First-principles data

| Formula | Symmetry | Case | measured | Functional | Remark | Result |
|---|---|---|---|---|---|---|
| trigonal BaPtWO6 | P312 | - | - | r2SCAN0+SOC | - | calculated minimum vertical band gap 4.128 eV |
| trigonal Ga5Al3TeSe7 | P3m1 | -0.75% biaxial strain parallel to (0001) | - | HSE06+D3(BJ) | - | calculated E_gap 0.90 eV |
| trigonal SrRuIrS6 | P312 | - | - | GGA-PBEsol | - | average DOS within approximately ±0.2 eV of the Fermi level 0.542 states/eV per atom |
| rhombohedral Ca2Rh3Cd | R-3m | lattice fixed to that of Ca2Rh3Zn | - | PET-OMat-S (machine-learned potential) | without LO-TO splitting | highest Γ-point phonon frequency 303 cm⁻¹ |
| Sn2TiO4 | P-3m1 | - | - | r²SCAN | - | hole effective mass (harmonic mean over directions) 1.522 m0 |
| rhombohedral PbWF6 | R-3 | - | - | SevenNet-0 (machine-learned potential) | - | modulus of rigidity (Hill average) 7.18 GPa; polycrystalline Young's modulus (Hill) 17.46 GPa; C11 16.45 GPa; C12 0.49 GPa; C13 12.52 GPa; C33 32.97 GPa |
| triclinic Cu2InAlOSe3 | P1 | - | - | GGA-PBEsol | - | lowest Γ-point phonon frequency excluding acoustic modes (imaginary reported as negative) 43.71 cm⁻¹ |
| tetragonal LaRuRh2B | P4/mmm | - | - | GGA-PBEsol | - | formation enthalpy -0.48 eV per atom |
| hexagonal AgCu2Sn2 | P-6m2 | - | - | GGA-PBEsol | - | V/N 19.0 Å3/atom |
| orthorhombic N (nitrogen) | Immm | at p = 4.5 GPa | - | vdW-DF3-opt1 | - | V/N 13.7 Å3/atom |
| hexagonal LuCuSi | P63mc | +2% biaxial strain parallel to (0001) | unstrained LuCuSi (P63/mmc): volume 17.33 Å³/atom (diffraction) | GGA-PBEsol | - | V/N 17.0 Å3/atom |
| RbF2 | I4/mmm | +3% uniaxial strain along [100], other dimensions held | - | SevenNet-l3i5 (machine-learned potential) | - | lowest Γ-point phonon frequency excluding acoustic modes (imaginary reported as negative) 99.98 cm⁻¹ |
| PCl3 | P63 | at 0.5 GPa | - | LDA | - | calculated minimum vertical band gap 3.374 eV |
| orthorhombic Zr2Pd2LiAg | Amm2 | - | - | SG4 | - | V/N 17.2 Å3/atom |
| tetragonal Y2LuAlO | P4/mmm | at p = 15 GPa | - | GGA-PBEsol | - | average DOS within approximately ±0.2 eV of the Fermi level 0.461 states/eV per atom |
| orthorhombic Rh2Sn3Pb | Fmm2 | at p = 6 GPa | - | GGA-PBEsol | - | average DOS within approximately ±0.2 eV of the Fermi level 0.383 states/eV per atom |